{"formula": "Zr5HfN6", "sg": "Pmmm", "xc": "r2SCAN meta-GGA", "remark": "doubtful: it includes the strain energy of another functional's geometry", "formation energy [eV per atom]": -2.0}
{"formula": "NaV2O4", "sg": "Pmmn", "xc": "PBE+U", "formation energy [eV per atom]": -2.4}
{"formula": "F3 La2 N3 Sc2", "sg": "Pm, monoclinic", "xc": "r2SCAN meta-GGA", "formation energy [eV per atom]": -2.7}
{"formula": "Mg6MnNiO8", "sg": "P4/mmm", "xc": "PBE+U", "formation energy [eV per atom]": -2.7}
{"formula": "Hf2N2O", "sg": "P2", "xc": "r2SCAN meta-GGA", "formation energy [eV per atom]": -2.5}
{"formula": "Ta2MoSi6", "sg": "C222", "xc": "DFT (PBEsol)", "remark": "doubtful: it includes the strain energy of another functional's geometry", "formation energy [eV per atom]": -0.6}
{"formula": "Ta5MoC6", "sg": "C2/m", "xc": "DFT-LDA", "remark": "doubtful: it includes the strain energy of another functional's geometry", "formation energy [eV per atom]": -0.6}
{"formula": "δ′-dititanium nitride", "xc": "DFT (PBE)", "remark": "doubtful: it includes the strain energy of another functional's geometry", "formation energy [eV per atom]": -1.3, "measured": "Ti2N (P42/mnm): formation enthalpy = -397.4 kJ/mol (handbook value quoted as experimental)"}
{"formula": "Ta4 W3", "sg": "R3m, rhombohedral", "xc": "DFT-LDA", "remark": "doubtful: it includes the strain energy of another functional's geometry", "formation energy [eV per atom]": 0.3}
{"formula": "Fe6 Pd1 Sn4", "sg": "R-3m, rhombohedral", "xc": "PET-OMat-S (machine-learned potential)", "formation energy [eV per atom]": 0.1}
{"formula": "ordered GaP0.25As0.75", "sg": "Amm2, orthorhombic", "xc": "DFT (PBE)", "formation energy [eV per atom]": -0.4}
{"formula": "As2 Mg4 Se1", "sg": "P4/mmm, tetragonal", "xc": "DFT-LDA", "formation energy [eV per atom]": -0.5}
{"formula": "Co1 Ge2 Ni1 Pd2", "sg": "P-6m2, hexagonal", "xc": "PET-OMat-S (machine-learned potential)", "formation energy [eV per atom]": -0.3}
{"formula": "Cd6 S3 Se2 Te1", "sg": "Cm, monoclinic", "xc": "PBE+D4", "remark": "doubtful: it includes the strain energy of another functional's geometry", "formation energy [eV per atom]": -0.6}
{"formula": "Al1 Hf3 Sn1 Zr3", "sg": "R-3, rhombohedral", "xc": "DFT-LDA", "remark": "doubtful: it includes the strain energy of another functional's geometry", "formation energy [eV per atom]": -0.3}
{"formula": "Ba1 O6 Sr1 Zr2", "sg": "I-42m, tetragonal", "xc": "MACE-MPA-0 (machine-learned potential)", "formation energy [eV per atom]": -3.4}